DFT-HSE06 run on PtSi2 (001) (Pnnm), d_slab = 12.5 Å finished: vacuum work function = 4.82 eV
DFT-r2SCAN run on Sc6AlN7 (C2/m), neutral vacant Sc site (VSc) (site 3 of 3), relative to the pure elements, supercell of 42 atoms finished: formation energy = 9.94 eV
DFT-r2SCAN run on AlSiP3 (100) (Pnma), d_slab = 5.9 Å (remark: doubtful: the cells may differ in a second way, such as a distortion that only some of them made, so their differences needn't come from the stated change) finished: ionization potential = 5.41 eV
MEAM (force field) run on MnFe2Co8Ni (Cmm2), (010) surface, 5.2 Å film finished: γ_surf = 2.16 J m⁻²
MGGAC run on Cu12Al3Sn (P-6m2) finished: electronic density of states near the Fermi level (within about 0.4 eV) = 0.275 states/eV per atom
DFT-r2SCAN run on GaB2As3 (Cm) finished: V/N = 16.4 Å3/atom
rVV10 run on α-As2Te3 (C2/m) finished: a = 14.54 Å, lattice parameter b = 4.137 Å, c-axis lattice parameter = 10.18 Å, β (conventional cell) = 96.65 deg; vs experimental value: a = 14.342, b = 4.016, c = 9.89 Å (300 K, powder X-ray diffraction, on the paper's own axes)
DFT-PBEsol run on HfSTe, Ti at the Hf position (TiHf) (12-fold site) in a sheet, substituted fraction x = 1/12 finished: vacuum work function = 5.05 eV